Computed values

Compound & Space group & Case & Theory & Theoretical energy band gap [eV] & experiment \\
\hline
CdGa$_{4}$Se$_{7}$ & #15 & - & GW (G₀W₀@r2SCAN) & 1.03 & - \\
ordered PbS$_{0.5}$Se$_{0.5}$ & #156 & on the lattice of Hg2SSe & r2SCANh & 0.51 & unstrained PbS0.5Se0.5 (alloy, Fm-3m): band gap 0.33 eV (300 K) \\
Bi$_{3}$TeS$_{2}$ & #164 & - & HSE06+D3(BJ) & 0.00 & - \\
Ta$_{2}$Cr$_{3}$Ru & #166 & - & r2SCAN meta-GGA & 0.00 & - \\
Y$_{2}$Pd$_{12}$BiAs & #139 & - & MS-PBEl & 0.00 & - \\
Al$_{3}$Ga$_{4}$N$_{4}$P$_{3}$ & #44 & - & HSE06 hybrid DFT & 0.73 & - \\
Ag$_{3}$RhCo$_{6}$ & #156 & - & r2SCAN meta-GGA & 0.00 & - \\
Ga$_{2}$Se$_{3}$ & #169 & on the lattice of Ga2S3 & GW (G₀W₀@r2SCAN) & 2.31 & unstrained Ga2Se3 (β, Cc): band gap 1.98 eV (300 K, electrical) \\
AgAlSnSe$_{4}$ & #82 & - & r2SCAN meta-GGA & 1.57 & AgAlSnSe4 (tetragonal): band gap 1.85 eV \\
C$_{6}$H$_{8}$O$_{2}$ & #15 & - & B3LYP & 3.93 & - \\
Cs4Rb4ZnHgBi4 & C2/m & - & HSE06 hybrid DFT & 0.85 & - \\
TaP & #109 & +2% uniaxial strain along [001] & DFT-LDA & 0.00 & unstrained TaP (I41md): band gap 0 eV (metallic, no gap) \\
CSe2 & R-3m & - & GLLB-SC & 3.79 & - \\
YSc$_{2}$In$_{2}$N$_{5}$ & #71 & - & HSE06 hybrid DFT & 2.17 & - \\
PbZn$_{7}$O$_{8}$ & #156 & - & r2SCAN meta-GGA & 1.63 & - \\
UPt4B & P6/mmm & +1.5% biaxial strain in the (11-20) plane, other dimensions held & rMS-RPBEl & 0.00 & - \\
C$_{10}$H$_{12}$P$_{2}$O$_{4}$ & #2 & - & rVV10 & 3.51 & - \\
ordered In$_{0.25}$Al$_{0.75}$Sb$_{0.75}$As$_{0.25}$ & #156 & +2% biaxial strain in the (11-20) plane, other dimensions held & vdW-DF2 & 0.00 & - \\
PtAgCuAl & #47 & +1.5% shear strain between [010] and [100] & DFT (PBEsol) & 0.00 & - \\
K4AuI2Cl & P-1 & - & DD-PBE0 & 4.63 & - \\
Mn$_{3}$FeCo$_{2}$Ni$_{6}$ & #25 & - & HISS & 0.00 & - \\
ordered Ta$_{0.5}$Nb$_{0.5}$Ir$_{3}$ & #187 & - & TPSS & 0.00 & - \\
Sr$_{3}$V$_{2}$O$_{8}$ & #5 & +1.6% biaxial strain in the (001) plane, other dimensions held & HSE06 hybrid DFT & 5.21 & unstrained Sr3V2O8 (R-3m): band gap 3.45 eV (powder, 295 K, UV-visible diffuse reflectance) \\
C4H8N3O4P & P1 & - & HSE06+D3 & 4.63 & - \\
Ti$_{3}$Pt$_{3}$Ge$_{2}$Si & #44 & - & PBEsol+DMFT & 0.87 & - \\
CaB$_{4}$O$_{7}$ & #63 & +1.2% biaxial strain in the (001) plane & HSE06 hybrid DFT & 8.59 & - \\
As3 Ge2 Hg2 P1 & C2 & (001) in-plane biaxial strain of +1%, no out-of-plane cell relaxation & r2SCAN meta-GGA & 0.00 & - \\
Ge$_{5}$Si$_{4}$C & #44 & +3% biaxial strain in the (001) plane & r2SCAN meta-GGA & 0.00 & - \\
cubic ScF$_{3}$ & - & -1% uniaxial strain along [110] & DFT (PBEsol) & 6.22 & - \\
ordered Ba$_{0.75}$Ca$_{0.25}$S & #123 & - & HSE06 hybrid DFT & 3.07 & - \\
Nb$_{2}$MoO$_{8}$ & #35 & - & HSE06 hybrid DFT & 2.64 & - \\
UCdO4 & R-3m & +4.5% biaxial strain in the (0001) plane & mBEEF & 2.12 & - \\